Calculated properties

r²SCAN, against HSE06's band edges predicts that an interstitial carbon atom (C(i)) in wolframite-type MgMoO4 has a trap depth of the deepest defect level, relative to the nearest band edge of 1.87 eV.

PBEsol gives Sc4ZrN4 (#87) a calculated density of 4.77 g/cm³, a decomposition energy (negative if stable) of 34 meV atom⁻¹ and a Fermi-level density of states of 0.27 per eV per atom.

r²SCAN+rVV10 gives hexagonal ZnTe (#186) a magnetization M of 0.0 μ_B/atom.

HSE06 gives BaBiBS4 (#12) a theoretical E_gap of 2.6 eV. Measurements on it find a band gap of 2.34 eV (experimental value quoted from Geng et al.).

r²SCAN+rVV10 gives the (010) Te2SeO7 surface (#31) an IP of 8.4 eV.

r2SCAN gives LiInSiO4 (#62) a magnetization M of 0.0 μ_B/atom.

PBEsol predicts that PrPdSb (#194) has a calculated density of 8.53 g/cm³, a decomposition energy (negative if stable) of 14 meV atom⁻¹ and a Fermi-level density of states of 0.41 per eV per atom.

r²SCAN+rVV10 gives Ba7Bi3O2 (I4/mmm) an E_surf for the lowest-energy termination of the most easily formed face of 0.39 J/m² and a work function of the most stable termination of the lowest-energy surface of 2.21 eV.

r2SCAN gives Li4MgSi (#164) a theoretical E_gap of 0.0 eV.

r2SCAN predicts that Zr7Ta8MoC16 (P-1) has an atomic volume of 12 Å^3/atom.

G0W0 with the Bethe-Salpeter equation (from r²SCAN) predicts that K2HfF6 (#15) (remark: estimated for the indirect exciton, with the direct one at 8.34 eV) has a theoretical optical bandgap at the G0W0/BSE level of 8.20 eV.

r2SCAN gives Mn2Ru7 (#164) a calculated density of 11.09 g/cm³, a decomposition energy (negative if stable) of 224 meV atom⁻¹, an E_coh of 5.44 eV atom⁻¹ and a Fermi-level density of states of 0.91 per eV per atom.